First-principles data

GaInSb$_{2}$ (space group P3m1, no. 156), -1% biaxial strain parallel to (10$\bar{1}$0)
functional: GGA-PBEsol
lowest optical phonon at the zone centre (negative if imaginary): 26.98 cm⁻¹

AlGa$_{3}$O$_{6}$ (space group Cm, no. 8), uniaxially strained by -1.5% along [001]
functional: GGA-PBE
lattice constant a: 12.40 Å
lattice constant b: 3.038 Å
lattice constant c: 5.751 Å
density: 5.235 g/cm³
mean distance to the nearest neighbour: 1.874 Å
shortest distance from O to its first shell of neighbours: 1.846 Å

Ni (space group Fm-3m)
functional: GGA-PBE
mean distance to the nearest neighbour: 2.487 Å
lattice constant a: 3.518 Å
mean distance from the Ni site to its 12 nearest neighbours: 2.487 Å
measured: a = 3.524 Å (fcc)

FeMnPdPt (space group Pmmm, no. 47), at a pressure of 10 GPa
functional: GGA-PBEsol
lattice constant a: 3.622 Å
lattice constant b: 3.767 Å
lattice constant c: 3.780 Å
density: 13.27 g/cm³
mean distance to the nearest neighbour: 2.613 Å
shortest distance from Fe to its first shell of neighbours: 2.613 Å

AgAl$_{4}$Ni$_{3}$ (space group P4/mmm, no. 123)
functional: GGA-PBEsol
density of states within about 0.2 eV of the Fermi level: 0.326 states/eV per atom

hcp Fe (space group P6$_{3}$/mmc, no. 194), +1.5% biaxial strain parallel to (0001)
functional: GGA-PBEsol
remark: without LO-TO splitting
top optical phonon: 342 cm-1

FH$_{3}$HgMg (space group Amm2, no. 38)
functional: GGA-PBEsol
volume: 11.9 Å³/atom

FeNiO$_{2}$ (space group C2/m, no. 12), uniaxially strained by -1% along [010]
functional: LDA
remark: doubtful: the average over energy may be far from the value at the Fermi level itself, and can even change the other way
density of states within about 0.4 eV of the Fermi level: 0.790 states/eV per atom

As$_{3}$Ga$_{2}$In (space group P6$_{3}$mc, no. 186)
functional: GGA-PBE
lattice constant a: 4.156 Å
lattice constant c: 20.63 Å
density: 5.155 g/cm³
mean distance to the nearest neighbour: 2.524 Å

C40 NbSi2 (space group P6422), +3% uniaxial strain along [1-100], other dimensions held
functional: r²SCAN
density of states within about 0.2 eV of the Fermi level: 0.354 states/eV per atom

cubic Br$_{3}$CsGe
functional: r²SCAN
lattice constant a: 5.531 Å
density: 4.369 g/cm³
mean distance to the nearest neighbour: 2.995 Å

LiZn2 (space group P6/mmm)
functional: GGA-PBEsol
remark: without LO-TO splitting
top optical phonon: 310 cm-1

Br$_{6}$CuK$_{2}$Pb (space group Fm$\bar{3}$m, no. 225)
functional: revPBE
volume: 35.5 Å³/atom

F$_{6}$Rb$_{2}$Ru (space group P$\bar{3}$m1, no. 164)
functional: GGA-PBE
theoretical band gap: 0.00 eV

BiGe$_{2}$InS$_{5}$ (space group P3m1, no. 156)
functional: GW (G₀W₀@PBE)
theoretical smallest direct gap: 0.960 eV

O$_{2}$Ti-II (space group Pbcn, no. 60), +2% biaxial strain parallel to (100)
functional: PET-MAD-S 1.6 (machine-learned potential)
volume: 10.4 Å³/atom
measured: unstrained O2Ti (P42/mnm): volume 10.39 Å³/atom (300 K, diffraction)

BBe$_{2}$F$_{2}$KO$_{3}$ (space group R32, no. 155)
functional: GGA-PBEsol
energy of formation: -2.88 eV/atom

MoN$_{2}$W (space group Pnnm, no. 58)
functional: GGA-PBE
remark: doubtful: the cells may differ in a second way, such as a distortion that only some of them made, so their differences needn't come from the stated change
volume: 10.1 Å³/atom

GeSe$_{2}$, 2D form, using the TiSe$_{2}$ cell parameters
functional: GGA-PBEsol
remark: doubtful
density of states within about 0.2 eV of the Fermi level: 0.348 states/eV per atom

Zr2GeSiO8 (space group Cmm2)
functional: optB86b-vdW
energy of formation: -2.87 eV/atom

Be$_{4}$Se$_{3}$Te (space group P$\bar{4}$3m, no. 215)
functional: GGA-PBEsol
density: 4.573 g/cm³
mean distance to the nearest neighbour: 2.263 Å
lattice constant a: 5.259 Å
mean distance from the Be site to its 4 nearest neighbours: 2.279 Å

HgIn$_{2}$Mg$_{2}$Pb (space group Pm, no. 6), -2% biaxial strain parallel to (010)
functional: GGA-PBEsol
density of states within about 0.4 eV of the Fermi level: 0.406 states/eV per atom
mean in-plane stress, positive in tension: -1.417 GPa

HfS$_{7}$SeSn$_{3}$ (space group Pm, no. 6), uniaxially strained by +2% along [100]
functional: optB88-vdW
energy relative to the unstrained cell: 2.545 meV/atom
uniaxial stress, positive in tension: 1.702 GPa

GaInO$_{3}$ (space group R3c, no. 161), -1.5% biaxial strain parallel to (11$\bar{2}$0)
functional: PW91
energy relative to the unstrained cell: 4.283 meV/atom
mean in-plane stress, positive in tension: -3.978 GPa

Ni2AuAlSb2 (space group R3m), -3.6% biaxial strain in the (0001) plane
functional: GGA-PBE
theoretical band gap: 0.00 eV

Ca$_{3}$N$_{4}$Sc$_{2}$ (space group C2/c, no. 15)
functional: GGA-PBEsol
theoretical band gap: 2.23 eV

ZnSnGe2O7 (space group C2)
functional: mBJ
theoretical smallest direct gap: 4.198 eV

V (space group Im$\bar{3}$m, no. 229)
functional: GGA-PBEsol
density of states within about 0.2 eV of the Fermi level: 1.775 states/eV per atom
mean Fermi velocity: 3.936 10⁵ m/s

BaAl2SnO6 (space group R32)
functional: r²SCAN
volume: 11.0 Å³/atom

GeO$_{6}$Si$_{2}$ (space group C222, no. 21), uniaxially strained by +3% along [001]
functional: HSE06@PBE
theoretical smallest direct gap: 6.636 eV

InN$_{3}$ScY (space group P3m1, no. 156)
functional: revPBE
theoretical smallest direct gap: 2.074 eV

Cd$_{2}$SSe (space group Pm, no. 6), -1.5% uniaxial deformation along [100], cell otherwise fixed
functional: HSE06@PBE
theoretical band gap: 1.64 eV